Simulation summary

CaO$_6$SrTi$_2$ (I$\bar{4}$2m) by HSE06 → theoretical smallest direct gap 3.632 eV
AlLu$_2$O$_6$Sc (I4/m), external pressure of 4 GPa by PBEsol → volume 10.6 Å³/atom
EuNb2O6 (P4/mmm), -1% uniaxial strain along [001] by PBEsol (remark: doubtful) → density of states within about 0.2 eV of the Fermi level 0.567 states/eV per atom, spin polarisation near the Fermi level 78.53 %
F$_3$Y (Fm$\bar{3}$m), fixed BiF$_3$ cell by PBEsol → theoretical band gap 5.48 eV
Ni by PBEsol → density of states within about 0.2 eV of the Fermi level 1.627 states/eV per atom, mean Fermi velocity 2.962 10⁵ m/s, spin polarisation near the Fermi level -79.63 %, shear modulus (Hill average) 109.8 GPa, Young's modulus (Hill average) 284.1 GPa, elastic constant C11 320.9 GPa [expt.: shear modulus = 76 GPa (typical value), Young's modulus = 206 GPa (fcc), C11 = 250 GPa (single crystal, 298 K, demagnetised)]
InS, isolated sheet, uniaxial ΔL/L$_0$ = +3.2% along the in-plane direction orthogonal to a shortest lattice vector by PBEsol → theoretical smallest direct gap 1.781 eV
Cl$_4$F$_2$Zr$_3$, isolated sheet, uniaxial strain of +1.5% in the sheet plane, transverse to the shortest primitive vector, no Poisson relaxation by HSE06@PBE → theoretical smallest direct gap 1.863 eV
CGeSiSn (R3m), uniaxially strained by -1% along [0001] by LDA → volume 17.6 Å³/atom
La3ScAl2O9 (Cmmm) by PBEsol → density 6.356 g/cm³, mean distance to the nearest neighbour 2.031 Å, lattice constant a 5.429 Å, lattice constant b 16.31 Å, lattice constant c 3.893 Å, mean distance from the Sc site to its 6 nearest neighbours 2.002 Å
HgLi4GeO4 (C2/m), external pressure of 12 GPa by PBE+D3(BJ) → theoretical band gap 0.00 eV
AsCd$_2$Cl (R3m) by PET-OMat-S (machine-learned potential) → volume 31.3 Å³/atom
Sb$_2$Te$_3$ (R$\bar{3}$m) by r2SCAN+D4 (remark: without LO-TO splitting) → highest zone-center phonon 173 cm-1 [expt.: highest zone-centre phonon = 165 cm⁻¹ (rhombohedral, Raman spectroscopy)]
BrGe$_2$P, isolated sheet, uniaxial strain ε$_{xx}$ = +1.2%, x ∥ shortest lattice vector by HSE06@PBE → theoretical smallest direct gap 1.720 eV
Ag$_2$AlGaTe$_4$ (I$\bar{4}$) by PET-OMAD-S+D3(BJ) (machine-learned potential) → volume 28.9 Å³/atom
Mn2AlO4 (Imma) by PBE → volume 10.6 Å³/atom
SSeZn$_2$ (R3m), uniaxially strained by -1.2% along [0001] by PBEsol → mean transverse strain 0.302 %
Ge$_6$Se$_5$Te (Cm), uniaxially strained by +2.4% along [001] by PBEsol → theoretical smallest direct gap 0.293 eV
BaO$_6$PbSn$_2$ (Cm) by r²SCAN → volume 14.0 Å³/atom
InO$_3$Sc (P3m1) by MACE-MPA-0+D3(BJ) (machine-learned potential) → lowest optical phonon at the zone centre (negative if imaginary) 65.31 cm⁻¹
PbHgSeTe (R3m) by r²SCAN → lattice constant a 4.423 Å, lattice constant c 21.25 Å, density 8.500 g/cm³, mean distance to the nearest neighbour 2.914 Å, shortest distance from Hg to its first shell of neighbours 2.872 Å, longest distance from Hg to its first shell of neighbours 3.230 Å
double perovskite La$_2$MgO$_6$Ti, under uniaxial strain of +1.6% in the [100] direction, other dimensions fixed by LDA → theoretical band gap 3.22 eV
AsGa$_4$P$_3$ (P$\bar{4}$m2), -2.4% equibiaxial strain in (001) by PBEsol → energy relative to the unstrained cell 10.51 meV/atom, mean in-plane stress, positive in tension -3.405 GPa
Al$_2$NbO$_8$Ta (Cm) by PBE0@PBE → theoretical smallest direct gap 6.656 eV
Co$_2$Mo (Fd$\bar{3}$m) by r²SCAN (remark: doubtful: it includes the strain energy of another functional's geometry) → formation energy 0.06 eV/atom